Calculated properties

With r²SCAN, we obtain for NbCu₃ in I4/mmm a volume of 13.1 Å³/atom.

Calculations on MgYAlGe₂ in P3m1 with r²SCAN yield a volume of 21.8 Å³/atom.

With HSE06, we obtain for ordered BeSn₀.₅Si₀.₅As₂ in I4̄ a volume of 20.4 Å³/atom.

Calculations on NaAlSe₂ in I4̄2d with PBEsol yield a volume of 25.8 Å³/atom. Measurements on NaAlSe2 (C2/c) find a volume of 24.88 Å³/atom (diffraction).

With rVV10, we obtain for SeIBr in P1 a volume of 36.6 Å³/atom.

Calculations on La₃Bi₆SbAs₂ in C2/m (-1% biaxial strain in the (010) plane) with PET-OMat-S (machine-learned potential) (remark: doubtful: it relaxed to a cell whose proportions differ from the given one's by over 8%) yield a volume of 29.4 Å³/atom.

Calculations on La₂IrNi₂ in Immm with vdW-DF3-opt1 yield a volume of 19.3 Å³/atom.

Calculations on CsRbNaIrCl6 in F-43m with PBEsol yield a volume of 26.1 Å³/atom.

With Hartree-Fock, we obtain for Ga₅N₂As₃ in Imm2 a volume of 18.0 Å³/atom.

With r²SCAN, we obtain for ordered Mg₀.₅Zn₀.₅SiP₂ in Cm a volume of 20.0 Å³/atom.

Calculations on hexagonal Ga₂S₃ (+1% biaxial strain in the (0001) plane) with PBEsol yield a volume of 21.7 Å³/atom. Experiment gives unstrained Ga2S3 (Cc) a volume of 21.34 Å³/atom (294 K, diffraction).

Calculations on NaCuHgSnSe₄ in I4̄ (+2.4% biaxial strain in the (110) plane) with PBEsol yield a volume of 27.6 Å³/atom.

Calculations on ordered Ge₀.₅Si₀.₅C in P6̄m2 (+0.5% uniaxial strain along [11-20]) with rev-vdW-DF2 yield a volume of 15.1 Å³/atom.

With r²SCAN, we obtain for LiZrPdIn in F4̄3m a volume of 17.2 Å³/atom.

Calculations on MnNiAl₂ in Cmmm with r²SCAN (remark: doubtful) yield a volume of 12.7 Å³/atom.

Calculations on Ga2BP3 in P3m1 with r²SCAN yield a volume of 17.3 Å³/atom.